DFT results

In4Ga2P3Sb3 (Pmm2) was studied in HSE06, where its volume equals 28 Å³/atom.

K2LiSb (R3m) was studied in PBEsol, where its volume equals 33 Å³/atom.

Within LDA, Li2O (Pnma) (+0.8% uniaxial strain along [100]) is found to have a volume of 8 Å³/atom. In experiments on unstrained Li2O (Fm-3m), the volume is 8.23 Å³/atom (diffraction).

2H-VS2 (P63/mmc) was studied in r²SCAN+rVV10, where its volume equals 18 Å³/atom.